optB88-vdW gives S2SeZn3 [P3m1, #156] an average volume per atom of 21.5 Å3/atom. RPBE gives In3AlN2P2 [P3m1] a near-Fermi-level density of states (DOS, window half-width ≈ 0.2 eV) of 0.082 states/eV per atom. rigid-ion Morse (force field) predicts that GeO4Zr [P4/nbm, #125] (remark: without LO-TO splitting) has a maximum zone-center phonon frequency (no LO-TO splitting) of 942 cm^-1. In experiments on GeO4Zr (I41/a), the highest zone-centre phonon is 802 cm⁻¹ (powder, Raman spectroscopy). DFT-PBEsol predicts that Y2TaNbO8 [C2] has a shortest O–X distance (X in the first shell) of 1.851 angstrom and a maximum first-shell bond length around oxygen of 1.945 angstrom. r2SCAN+D3(BJ)-ATM gives KNbO3 [P4mm, #99] (-2.25% uniaxial deformation along [110], cell otherwise fixed) a total (electronic + ionic) dielectric constant of 474.8. As measured, unstrained KNbO3 (Amm2) has a static permittivity of 700 (293 K, approximate value). DFT-PBE gives AlBe3Bi2P [P-6m2, #187] a unit-cell edge length a of 3.819 angstrom, a length of lattice vector c of 11.15 angstrom, a density ρ of 5.930 g/cm³, a mean nearest-neighbour distance of 2.392 angstrom, a shortest P–X distance (X in the first shell) of 2.107 angstrom and a maximum first-shell bond length around phosphorus of 2.205 angstrom. WC predicts that Al2CuNi [P2/m, #10] (ε_biax = -0.5% in the (001) plane) has a calculated VBM–CBM gap of 0.00 eV. DFT-PBE predicts that Ni3PdSi8 [Cmmm, #65] has an enthalpy of formation of -0.28 eV per atom. r2SCAN+rVV10 predicts that NbSSe [R3m, #160] has a near-Fermi-level density of states (DOS, window half-width ≈ 0.2 eV) of 0.828 states/eV per atom and a mean Fermi speed of 2.504 10⁵ m/s. DFT-PBEsol gives TiC [P63mc] a density ρ of 4.319 g/cm³, a mean nearest-neighbour distance of 2.022 angstrom, a unit-cell edge length a of 3.527 angstrom, a length of lattice vector c of 8.548 angstrom and a mean distance between the titanium site and the 4 closest atoms of 2.065 angstrom. In experiments on TiC (Fm-3m), the density is 4.9 g/cm³ (fibre). DFT-r2SCAN gives CoNa2NiO3 [C2/c, #15] a calculated lowest unoccupied minus highest occupied band energy on the Brillouin-zone sampling grid (can exceed the band gap, 0 if smaller than 0.1 eV) of 0.96 eV. DFT (LDA) predicts that a free-standing 2D crystal of FeS (uniaxially strained in-plane by -0.75%, normal to a shortest lattice vector) has a near-Fermi-level density of states (DOS, window half-width ≈ 0.2 eV) of 0.485 states/eV per atom, an E_strain of 0.202 meV atom⁻¹ and a 2D uniaxial stress σ (positive in tension) of -0.279 N/m.